Calculated properties

| Formula | Symmetry | Case | Functional | Remark | Result | measured |
|---|---|---|---|---|---|---|
| SnAgIn₃ | Cm, no. 8 | - | PBEsol | - | lattice parameter a 5.733 Å; unit cell dimension b 3.372 Å; unit cell dimension c 12.38 Å; D_calc 7.980 g cm⁻³; average nearest-neighbor distance 3.033 Å; angle β between the conventional lattice vectors a and c 96.81 ° | - |
| Ta₂N | I4₁/amd, no. 141 | - | PBE+rVV10L | doubtful: it includes the strain energy of another functional's geometry | E_f -0.89 eV atom⁻¹ | Ta2N (phase not stated): formation enthalpy -270.9 kJ/mol (298 K) |
| BaPbO2 | R-3m | - | PBEsol | - | lowest zone-centre optic mode frequency (negative when imaginary) -123.9 cm^-1 | - |
| HfLi₈O₆ | R3̄, no. 148 | +1.5% biaxial strain in the (0001) plane | PBEsol | - | lattice parameter a 5.515 Å; unit cell dimension c 15.19 Å; D_calc 4.109 g cm⁻³; average nearest-neighbor distance 1.943 Å; minimum first-shell distance around Li 1.898 Å; maximum distance from Li to its first-shell neighbors 2.625 Å | - |
| PdPt | P4/mmm | on the lattice of NiPt | WC | - | electronic DOS in a window of about ±0.2 eV centered on the Fermi energy 1.320 states/eV per atom; Fermi-surface average of vF 4.421 10⁵ m/s | - |
| W3Ge2Si4 | Cm | at 8 GPa | r2SCAN | - | electronic DOS in a window of about ±0.2 eV centered on the Fermi energy 0.080 states/eV per atom | - |
| Hf₂GeSn | R3m, no. 160 | - | PBE | - | electronic DOS in a window of about ±0.2 eV centered on the Fermi energy 0.492 states/eV per atom; Fermi-surface average of vF 4.368 10⁵ m/s; VRH shear modulus G 40.13 GPa; Young's modulus (Voigt–Reuss–Hill average) 104.5 GPa; elastic modulus C11 114.1 GPa; elastic modulus C12 58.16 GPa | - |
| NaCl-type RbI | - | - | GW (G0W0@PBE) | - | calculated smallest valence-to-conduction band gap at the same k-point 6.080 eV | band gap 6.1 eV (rocksalt) |
| Pt₂SiGe | Pmc2₁, no. 26 | - | r2SCAN | - | calculated electronic band gap 0.00 eV | - |
| Ti₂CaBaO₆ | P4/mmm, no. 123 | - | HSE06 | - | calculated electronic band gap 3.35 eV | - |
| HgZnCd₄Te₆ | Pm, no. 6 | +2.25% uniaxial strain along [010], other dimensions held | r2SCAN+D3(BJ) | - | average electron effective mass 0.07 m0 | - |
| Ni₃Pt₂Fe₃ | P4̄m2, no. 115 | - | r2SCAN | doubtful: it includes the strain energy of another functional's geometry | E_f -0.22 eV atom⁻¹ | - |
| Al₂LuLaO₆ | R32, no. 155 | +1.2% biaxial strain in the (0001) plane | r2SCAN | - | hole effective mass mh* harmonically averaged over directions 0.954 m0; E_strain 4.244 meV/atom; mean in-plane stress σ∥ (positive = tensile) 5.773 GPa | - |
| Pb₄SSe₂Te | Pm, no. 6 | - | rev-vdW-DF2 | - | avg. NN distance at the Pb site (3 neighbors) 3.020 Å | - |
| ScGa2AlO6 | R3 | +2.4% uniaxial strain along [0001] | PBEsol | - | calculated electronic band gap 4.00 eV | - |
| PtZrSe₄ | P2/m, no. 10 | +3% uniaxial strain along [100] | PBE+D3(BJ) | - | E_strain 2.171 meV/atom; uniaxial stress σ (positive in tension) 1.035 GPa | - |
| anhydrite II (CaSO₄) | - | +1% biaxial strain in the (100) plane, other dimensions held | PBEsol | without LO-TO splitting | maximum zone-center phonon frequency (no LO-TO splitting) 1096 cm^-1 | unstrained CaSO4 (Cmcm): highest zone-centre phonon 1160 cm⁻¹ (Raman) |
| SiGe | Cm, no. 8 | - | PBEsol | - | minimum first-shell distance around Ge 2.396 Å; maximum distance from Ge to its first-shell neighbors 2.454 Å | - |
| ZnCd₂MgO₄ | Pm, no. 6 | +1.8% shear strain between [100] and [010] | PBEsol | - | E_strain 0.274 meV/atom; σ_shear 0.474 GPa | - |
| Sn | Fd-3m | at 8 GPa | GFN1-xTB (tight binding) | - | volume 30.9 Å³ per atom | Sn (Fd-3m) at ambient pressure: volume 34.19 Å³/atom (diffraction) |
| BrF₃ | Cmc2₁, no. 36 | - | rev-vdW-DF2 | - | volume 15.7 Å³ per atom | volume 16.07 Å³/atom (diffraction) |
| TiTa₂C₃ | I4/mmm, no. 139 | - | LDA | doubtful: it includes the strain energy of another functional's geometry | E_f -0.81 eV atom⁻¹ | - |
| TiWP₂Cl₂ | P6̄m2, no. 187 | - | PBEsol | doubtful: it includes the strain energy of another functional's geometry | E_f -0.13 eV atom⁻¹ | - |
| CaMg₂PBi | P3m1, no. 156 | +3.6% biaxial strain in the (11-20) plane, other dimensions held | PBEsol | - | E_strain 19.81 meV/atom; mean in-plane stress σ∥ (positive = tensile) 3.272 GPa | - |